Calculated properties

We ran EV93 on Ba2AsBr (space group R-3m) and found that its ⟨ε_∞⟩ is 5.235 and its n_∞ (orientational average) is 2.288.
When rhombohedral As2S2Se (space group R-3m) is calculated with SOGGA (remark: doubtful), the ⟨ε_∞⟩ is 23.49 and the n_∞ (orientational average) is 4.847. In the lab, As2S2Se (amorphous) shows a refractive index of 2.55 (at 1550 nm).
When rhombohedral AuPSr2 (space group R3m) is calculated with N12 (remark: doubtful), the ⟨ε_∞⟩ is 9.582 and the n_∞ (orientational average) is 3.095.
When tetragonal Au2MgS4Si (space group I-42m) is calculated with N12 (remark: doubtful), the ⟨ε_∞⟩ is 7.174 and the n_∞ (orientational average) is 2.678.
We ran EV93 on SrCaTiO4 (space group Cmcm) and found that its ⟨ε_∞⟩ is 4.850 and its n_∞ (orientational average) is 2.202.
We ran r2SCAN on C12H14N4O6Cd (space group P-1) and found that its ⟨ε_∞⟩ is 2.760 and its n_∞ (orientational average) is 1.661.
We ran SG4 on monoclinic C3H9IPb (space group P2_1/m) and found that its ⟨ε_∞⟩ is 3.669 and its n_∞ (orientational average) is 1.915.
We ran N12 on tetragonal Pt2Si2TiZr (space group P-4m2) (remark: doubtful) and found that its ⟨ε_∞⟩ is 17.51 and its n_∞ (orientational average) is 4.185.
We ran LDA on rutile tin(IV) oxide (space group P4_2/mnm) (remark: doubtful) and found that its ⟨ε_∞⟩ is 4.692 and its n_∞ (orientational average) is 2.166. Experimentally, SnO2 (P42/mnm) has an electronic permittivity of 4.05 (average over crystal directions) and a refractive index of 1.997 (at 589 nm).
We ran HLE16 on tetragonal NaS2Tl3 (space group P-4m2) (remark: doubtful) and found that its ⟨ε_∞⟩ is 6.367 and its n_∞ (orientational average) is 2.523.
When orthorhombic NaO6RbTa2 (space group Amm2) is calculated with PBEsol, the ⟨ε_∞⟩ is 5.546 and the n_∞ (orientational average) is 2.355.
We ran r²SCAN+D3(BJ)-ATM on tetragonal GeO4Si (space group I4_1md) (+3% (001) biaxial strain) and found that its ⟨ε_∞⟩ is 3.639, its n_∞ (orientational average) is 1.908 and its double refraction (n_e − n_o) is 0.053.
When tetragonal Br4CaRb2 (space group I4/mmm) is calculated with PBEsol, the ⟨ε_∞⟩ is 2.793, the n_∞ (orientational average) is 1.671 and the double refraction (n_e − n_o) is -0.004.
We ran PBEsol on tetragonal AgLuSe2 (space group P-42_1m) (remark: doubtful) and found that its ⟨ε_∞⟩ is 9.843 and its n_∞ (orientational average) is 3.137.
We ran EV93 on CaB2O3F2 (space group P31m) and found that its ⟨ε_∞⟩ is 2.640, its n_∞ (orientational average) is 1.625 and its double refraction (n_e − n_o) is -0.022.
We ran AK13 on NaLi3Nb4O12 (space group Im-3m) and found that its ⟨ε_∞⟩ is 5.414, its n_∞ (orientational average) is 2.327 and its double refraction (n_e − n_o) is 0.000.